Calculated properties

Task: estimate the DFT-PBEsol result for Hf3Si (space group P42/n, no. 86) (compare: mixture).
Answer: band gap in PBEsol 0.00 eV

Q: What does DFT-r2SCAN give for Ca7NbSi2N9 (space group P-1)?
A: The density is 3.52 g/cm³, the energy above competing phases is 65 meV/atom and the cohesive energy is 5.20 eV/atom.

Q: What does DFT-r2SCAN give for Ir7MnO48Sr24 (space group P-1, no. 2)?
A: The bulk modulus is 99 GPa.

Task: estimate the r²SCAN+rVV10 result for Y2GaSi (space group P21/m).
Answer: volume 22.6 Å³/atom

Q: What does r²SCAN+rVV10 give for CdHg2S2Se (space group Cmc21, no. 36)?
A: The density is 6.86 g/cm³, the energy above competing phases is 43 meV/atom and the cohesive energy is 2.33 eV/atom.

Q: What does r²SCAN+rVV10 give for a neutral missing Ag atom (v_Ag) in AgPd2Se3 (space group P-3m1, no. 164) (Ag-rich)?
A: The formation energy is 0.87 eV.

Task: estimate the DFT-r2SCAN result for the (0001) CuNiSr2 surface (space group P63/mmc, no. 194) (remark: on (0001), N next to Sr, H to Ni and Sr).
Answer: barrier to splitting adsorbed NH3 in r2SCAN 0.92 eV, barrier to splitting gaseous NH3 in r2SCAN 0.37 eV, energy of NH3's fragments side by side in r2SCAN -0.99 eV and transition-state energy for splitting NH3 in r2SCAN 0.365 eV

Q: What does r²SCAN+rVV10 give for LiGeSbSe3 (space group P21/c)?
A: The electrons' least distance to the next band, among the states near their edge is 0.23 eV, the electron mass in the lightest direction is 0.21 mₑ, the electron mass in the heaviest direction is 0.84 mₑ, the distance from the electrons' edge to the other spin's is 0.00 eV, the electrons' distance to the next band at their edge is 0.42 eV and the holes' least distance to the next band, among the states near their edge is 0.06 eV.

Task: estimate the r²SCAN+rVV10 result for the (0 0 1) LiC6O5N2H5 surface (space group P21/m, no. 11).
Answer: semilocal electron affinity 3.87 eV and semilocal ionisation energy 6.62 eV

Task: estimate the r²SCAN+rVV10 result for RuIn15Ga16Sb32 (space group C2).
Answer: bulk modulus 51 GPa

Q: What does DFT-r2SCAN give for La3Ni3Si7 (space group Amm2)?
A: The mean energy of a set of vacancies is 1.28 eV.

Q: What does the study of a defect (r²SCAN, along one configuration coordinate) give for an In-for-Si substitution (In_Si) in α-silicon nitride?
A: The width of the defect's emission band at half its height, at 300 K is 0.64 eV and the defect's Huang-Rhys factor is 9.3.

Task: estimate the DFT-r2SCAN result for the (0 0 1) PSb3Sn2Zn2 surface (space group C2, no. 5) (remark: may be polar).
Answer: surface energy 0.57 J/m2

Task: estimate the r²SCAN+rVV10 result for the (0 0 1) Ni4Pt5 surface (space group C2/m, no. 12).
Answer: work function 4.84 eV

Task: estimate the PBEsol ΔSCF, scaled to measurement result for strontium hafnate (SrHfO3) (space group R-3, no. 148).
Answer: estimated energy of Ce³⁺'s lowest 4f-5d absorption 3.69 eV

Q: What does G0W0 from r²SCAN (with r²SCAN's spin-orbit coupling added) give for Ga4HgP4Se (space group R3m, no. 160)?
A: The computed least direct gap by G0W0 with spin-orbit coupling is 1.65 eV and the computed excess of the least direct gap over the band gap by G0W0 with spin-orbit coupling is 0.00 eV.

Task: estimate the DFT-r2SCAN result for CoSiTb (space group Pnma, no. 62) (remark: 4f moments left out).
Answer: largest atomic moment 1.04 μB, magnetisation 0.00 T, size of the spin polarisation at Fermi level 0.00 % and lead of parallel spins over the best other order -35 meV per magnetic atom

Q: What does DFT-r2SCAN give for Ge2LiNi4 (space group P42/mnm, no. 136)?
A: The formation energy is -0.28 eV/atom.

Task: estimate the GW (G0W0 from r²SCAN) result for BeCd3Te4 (space group P-43m, no. 215) (start: r²SCAN).
Answer: computed band gap 2.39 eV

Task: estimate the r²SCAN, from the Fermi surface result for Cu4Si3Y (space group P4/mmm, no. 123).
Answer: mean plasma frequency 6.05 eV

Q: What does DFT-r2SCAN give for BiGa2Sm5 (space group I4/mcm, no. 140)?
A: The shear modulus is 28 GPa and the Young's modulus is 70 GPa.

Q: What does DFT-r2SCAN give for the (1 1 0) CoCuLi2O4 surface (space group Imma, no. 74)?
A: The adsorption energy of whole H2 in r2SCAN is -0.12 eV.

Q: What does r²SCAN+rVV10 give for BiCaO3 (space group R3, no. 146)?
A: The shear modulus is 48 GPa and the Young's modulus is 125 GPa.

Q: What does r²SCAN+rVV10 give for Tb2Ni2Sn (space group P4/mbm)?
A: The elongation of the equilibrium shape is 1, the flatness of the equilibrium shape is 1.06, the share of the equilibrium shape on its main form of face is 38.8 %, the mean surface energy of the equilibrium shape is 1.46 J/m², the formation energy of a 5 nm particle is -0.394 eV per atom and the sphericity of the equilibrium shape is 0.96.

Q: What does DFT-r2SCAN give for Ge2Pd2Th (space group I4/mmm, no. 139)?
A: The volume is 18.9 Å³/atom.

Task: estimate the DFT-HSE06 result for Cu2Se2SnTe2Zn (space group C2, no. 5).
Answer: complexity factor of the holes in HSE06 1.0, hole mass in HSE06, in the lightest direction 0.34 mₑ, hole mass in HSE06, in the heaviest direction 0.83 mₑ, least vertical distance from the holes' band to the next, near its edge, in HSE06 0.05 eV, assured complexity factor of the holes in HSE06 1.0 and assured density-of-states mass of the holes in HSE06 0.50 mₑ

Task: estimate the DFT-r2SCAN result for CuAu-I AlAs2Ga.
Answer: density 4.49 g/cm³, energy above competing phases 4 meV/atom and cohesive energy 3.57 eV/atom

Q: What does r²SCAN+rVV10 give for Ba2La2Se5 (space group Cmcm, no. 63)?
A: The bulk modulus is 46 GPa.

In experiments on Dy (P63/mmc), the density is 8.551 g/cm³ (298 K).
Q: What does DFT-r2SCAN give for hcp dysprosium (space group P63/mmc, no. 194)?
A: The density is 8.36 g/cm³ and the states at Fermi level is 0.867 per eV per atom.

Task: estimate the DFT-r2SCAN result for M'-type yttrium tantalate.
Answer: bulk modulus 157 GPa

Task: estimate the DFT-r2SCAN result for the (10-10) NSnZr2 surface (space group P63/mmc, no. 194).
Answer: work function 3.35 eV

Q: What does r²SCAN+rVV10 give for the (30-31) Cu2Ga3Y surface (space group P6/mmm, no. 191)?
A: The surface energy is 1.35 J/m2.